{"compound": "Mg3Hf2TiIr3Al3", "space_group": "Imm2", "system": "ε_biax = +1.5% in the (001) plane", "method": "GGA-PBEsol", "mean atomic volume [A^3/atom]": 15.9}
{"compound": "Ti4NiZn", "space_group": "P4/mmm", "method": "BEEF-vdW", "mean atomic volume [A^3/atom]": 15.6}
{"compound": "CsZn4P2As", "space_group": "P4/mmm", "method": "PET-MAD-S 1.6 (machine-learned potential)", "mean atomic volume [A^3/atom]": 22.0}
{"compound": "WNi3Ga2", "space_group": "P4/mmm", "method": "MS0", "mean atomic volume [A^3/atom]": 12.1}
{"compound": "InGa2AlP3Sb", "space_group": "Cm", "method": "PET-OMAD-S (machine-learned potential)", "mean atomic volume [A^3/atom]": 23.4}
{"compound": "α-TeO2", "system": "ε_biax = -1% in the (110) plane", "method": "GGA-PBEsol", "mean atomic volume [A^3/atom]": 14.3, "observed": "unstrained TeO2 (P41212): volume = 14.66 Å³/atom (diffraction)"}
{"compound": "In4Al3GaO12", "space_group": "P-1", "method": "r2SCAN+rVV10", "mean atomic volume [A^3/atom]": 9.9}
{"compound": "Li2O", "space_group": "Pnma", "system": "[100] axis strained uniaxially by -0.8%", "method": "HSE", "mean atomic volume [A^3/atom]": 7.5, "observed": "unstrained Li2O (Fm-3m): volume = 8.18 Å³/atom (diffraction)"}